| formula | symmetry | system | measured | functional | remark | result |
|---|---|---|---|---|---|---|
| trigonal RbInMo<sub>2</sub>O<sub>8</sub> | P-3m1 | neutral oxygen vacancy (3-fold site), 36-atom supercell | - | r²SCAN | - | calculated maximum gap around the Fermi energy 2.724 eV; calculated energy gap between occupied and unoccupied states 2.724 eV |
| MgH2OCl2 | Pnma | Se substituting for Cl (4-fold site), 12.5% Se | - | LDA | doubtful: the moment doesn't fit the electron count, so bands are partly filled on this k-mesh | calculated maximum gap around the Fermi energy 2.433 eV; calculated energy gap between occupied and unoccupied states 0.000 eV |
| trirutile NiTa<sub>2</sub>O<sub>6</sub> | - | tellurium at the tantalum position, substituted fraction x = 1/8 | - | HSE06 | doubtful: the moment doesn't fit the electron count, so bands are partly filled on this k-mesh | calculated maximum gap around the Fermi energy 2.244 eV; calculated energy gap between occupied and unoccupied states 0.000 eV; total spin magnetic moment of the cell 8 Bohr magnetons; largest atomic spin magnetic moment 1.755 Bohr magnetons |
| cubic NiO | Fm-3m | gold at the nickel position, 3.7% Au doping | undoped NiO (rock salt, Fm-3m): band gap = 4.1 eV (ceramic, diffuse reflectance spectroscopy) | r²SCAN | not the ground state | calculated maximum gap around the Fermi energy 0.388 eV; calculated energy gap between occupied and unoccupied states 0.000 eV |
| rhombohedral Zn<sub>2</sub>InAl<sub>3</sub>O<sub>8</sub> | R-3m | neutral zinc-on-aluminum antisite, 28-atom supercell | - | HSE06 | - | calculated maximum gap around the Fermi energy 3.490 eV; calculated energy gap between occupied and unoccupied states 0.000 eV; total spin magnetic moment of the cell 1 Bohr magnetons; largest atomic spin magnetic moment 0.200 Bohr magnetons |
| cubic MgTe | F-43m | - | band gap = 3.6 eV | HSE06 | - | calculated maximum gap around the Fermi energy 3.304 eV; calculated energy gap between occupied and unoccupied states 3.304 eV |
| Y4Sc3InN8 | P2/m | neutral Sc vacancy (site 1 of 2), 32-atom cell | - | HSE06 | - | calculated maximum gap around the Fermi energy 0.797 eV; calculated energy gap between occupied and unoccupied states 0.000 eV; total spin magnetic moment of the cell 3 Bohr magnetons; largest atomic spin magnetic moment 0.426 Bohr magnetons |
| ferroelectric LiNbO<sub>3</sub> | R3c | hydrogen at the oxygen position, substituted fraction x = 1/24 | undoped LiNbO3 (R3c): optical gap = 3.83 eV (optical absorption) | r²SCAN | doubtful | calculated maximum gap around the Fermi energy 3.363 eV |
| rhombohedral SrZnC<sub>2</sub>O<sub>6</sub> | R-3 | phosphorus at the oxygen position, substituted fraction x = 1/24 | - | r²SCAN+D3(BJ)-ATM | doubtful | calculated maximum gap around the Fermi energy 1.831 eV |
| TiSi7C8 | P3m1 | N substituting for C (site 4 of 8), 4.17% N | - | HSE06 | doubtful: the moment doesn't fit the electron count, so bands are partly filled on this k-mesh | calculated maximum gap around the Fermi energy 1.518 eV; calculated energy gap between occupied and unoccupied states 0.000 eV; total spin magnetic moment of the cell 0.556 Bohr magnetons; largest atomic spin magnetic moment 0.056 Bohr magnetons |
| monoclinic K<sub>2</sub>SnSeTe | P2<sub>1</sub>/m | bismuth at the tellurium position, 12.5% Bi doping | - | HSE06 | - | calculated maximum gap around the Fermi energy 1.036 eV; calculated energy gap between occupied and unoccupied states 0.000 eV |
| rhombohedral RuAgBi<sub>2</sub>O<sub>6</sub> | R3 | neutral bismuth vacancy (site 2 of 2), 30-atom supercell | - | HSE06 | - | calculated maximum gap around the Fermi energy 0.208 eV; calculated energy gap between occupied and unoccupied states 0.077 eV; total spin magnetic moment of the cell 6 Bohr magnetons; largest atomic spin magnetic moment 1.635 Bohr magnetons |